Calculated properties

| Formula | Space group | Case | Theory | Remark | Result | experimental value |
|---|---|---|---|---|---|---|
| Co-Pd-Pt compound CoPd7Pt | Imm2 | - | PET-OMat-S (machine-learned potential) | - | compression modulus 168 GPa | - |
| indium gallium aluminum arsenide InGaAl4As6 | Cm | - | SCAN | doubtful: it includes the strain energy of another functional's geometry | mixing enthalpy with respect to Imm2 InAl2As3 and Imm2 GaAl2As3 3.144 meV atom⁻¹ | - |
| BaSr2La4O9 | R3 | - | WC | doubtful: it includes the strain energy of another functional's geometry | E_form -3.22 eV atom⁻¹ | - |
| Co3NiSe4S4 | C2/m | - | DFT (r2SCAN) | - | density of states within about 0.4 eV of the Fermi energy 0.529 states/eV per atom | - |
| mercury zinc selenide HgZn3Se4 | P3m1 | (11-20) facet, 6.1 Å film | optB88-vdW | - | conduction band minimum below the vacuum level 4.03 eV | - |
| Au-Sn-Bi compound Au6Sn2Bi | C2/c | Sb on the Bi site (SbBi), 1 in 4 | HSE12 | - | density of states within about 0.4 eV of the Fermi energy 0.295 states/eV per atom | - |
| anticotunnite Li2O | - | (001) facet, 14.6 Å film | WC | - | ionization energy 3.88 eV | - |
| RbScTe2 | R-3m | (11-20) surface, 4.3 Å film | DFT (r2SCAN) | - | conduction band minimum below the vacuum level 2.84 eV | - |
| palladium telluride PdTe5 | P2/m | (100) facet, 5.1 Å film | hybrid DFT (HSE06) | - | calculated Eg 0.20 eV | - |
| Ga4Se3S | C2/m | 2D form, 3 layers | r²SCAN-L | - | reciprocal of the direction-averaged inverse hole effective mass 5.530 m₀ | - |
| YScMn2CSi2 | Cm | (010) surface, 7.4 Å film | optB88-vdW | - | density of states within about 0.2 eV of the Fermi energy 0.710 states/eV per atom; electron spin polarization in an energy window around EF 0.48 %; maximum local spin moment 2.727 Bohr magnetons | - |
| Tl5Br4I | C2/m | (100) facet, 13.5 Å film | DFT (PBEsol) | - | calculated Eg 2.19 eV | - |
| barium platinum silicide BaPtSi3 | I4mm | - | DFT (PBEsol) | - | V/N 19.2 Å³/atom | - |
| ScBi2S4Cl | C2/m | (010) facet, 9.8 Å film | DFT (r2SCAN) | - | ionization energy 6.00 eV | - |
| Sc-Hf-Ga compound ScHf2Ga9 | P4/mmm | neutral vacant Sc site (VSc), 48-atom cell | HISS | - | density of states within about 0.4 eV of the Fermi energy 0.287 states/eV per atom | - |
| Ta-Nb-W compound TaNbW6 | P4/mmm | - | r²SCAN+SOC | - | density of states within about 0.4 eV of the Fermi energy 0.377 states/eV per atom | - |
| cadmium tin sulfide Cd4SnS5 | I4/mmm | - | hybrid DFT (HSE06) | doubtful: it includes the strain energy of another functional's geometry | E_form -0.58 eV atom⁻¹ | - |
| Zr-Ga compound Zr3Ga5 | Cmcm | (100) facet, 8.8 Å film | DFT (PBEsol) | - | E_vac − EF 3.93 eV | - |
| Cs2Po5 | C2/m | (001) surface, 15.9 Å film | hybrid DFT (HSE06) | - | ionization energy 3.48 eV | - |
| zirconium selenide ZrSe2 | R-3m | 2D form, 1 layer | TASK | - | ionization energy 6.07 eV | ZrSe2 (P-3m1): ionisation energy 6.12 eV (single crystal, (001) face, photoemission) |
| ilmenite-type CaSnO3 | - | Au on the Sn site (AuSn), 25% Au | EV93 | - | net spin magnetisation per cell 0.997 Bohr magnetons; maximum local spin moment 0.351 Bohr magnetons | - |
| lanthanum nickel antimonide LaNiSb | P6_3/mmc | (11-20) facet, 8.7 Å film | hybrid DFT (HSE06) | doubtful: this k-mesh is coarse for a metal | conduction band minimum below the vacuum level 3.54 eV | - |
| Sc-Pd-Au-Ag compound ScPdAuAg | I-4m2 | neutral vacant Pd site (VPd), 32-atom cell, from the pure elements | DFT (PBEsol) | - | defect formation energy 2.02 eV | - |
| La-Rh-Pd-In compound LaRhPdIn2 | P4/nmm | (100) facet, 9.1 Å film | DFT (r2SCAN) | - | density of states within about 0.2 eV of the Fermi energy 0.579 states/eV per atom | - |